Simulation summary

* LaTaO4 (P-4m2): LDA (VWN) calculated minimum vertical band gap 2.463 eV
* TiNbC2 (titanium niobium carbide) (R-3m): DFT (PBE) V/N 11 Å³/atom
* ordered Hf0.75Ti0.25O2 (Pmm2): MACE-MPA-0 (machine-learned potential) ΔEf -3.5 eV atom⁻¹
* ThAu2 intermetallic (P6/mmm): DFT (PBEsol) ρ 15.80 g/cm3, mean nearest-neighbour (NN) spacing 2.899 angstrom, unit-cell edge length a 4.745 angstrom, unit-cell edge length c 3.373 angstrom, average nearest-neighbor distance at the 3-coordinate Au site 2.739 angstrom; vs expt.: a = 4.747, c = 3.421 Å (diffraction)